DFT results

1. orthorhombic CaBi2 intermetallic in Cmcm: the learned potential PET-MAD, at its own relaxed structure and not DFT's volume in a learned potential, at its own relaxed structure 31.34 Å³ per atom, formation energy in a learned potential, at its own relaxed structures -0.626 eV per atom, energy above rivals in a learned potential, at its own relaxed structures -1 meV per atom; vs measured: volume = 30.82 Å³/atom (diffraction)
2. hexagonal AgGa intermetallic in P63/mmc: the learned potential PET-MAD, at its own relaxed structure and not DFT's volume in a learned potential, at its own relaxed structure 19.26 Å³ per atom, formation energy in a learned potential, at its own relaxed structures 0.162 eV per atom, energy above rivals in a learned potential, at its own relaxed structures 168 meV per atom; vs measured: AgGa (Pm-3m): volume = 15.94 Å³/atom (diffraction)
3. BaCu3PSe5 in P1: the learned potential PET-MAD, at its own relaxed structure and not DFT's volume in a learned potential, at its own relaxed structure 26.48 Å³ per atom, formation energy in a learned potential, at its own relaxed structures -0.575 eV per atom, energy above rivals in a learned potential, at its own relaxed structures 130 meV per atom
4. orthorhombic barium gold indium oxide (BaAuInO4) in P212121: the learned potential PET-MAD, at its own relaxed structure and not DFT's volume in a learned potential, at its own relaxed structure 16.59 Å³ per atom, formation energy in a learned potential, at its own relaxed structures -1.262 eV per atom, energy above rivals in a learned potential, at its own relaxed structures 439 meV per atom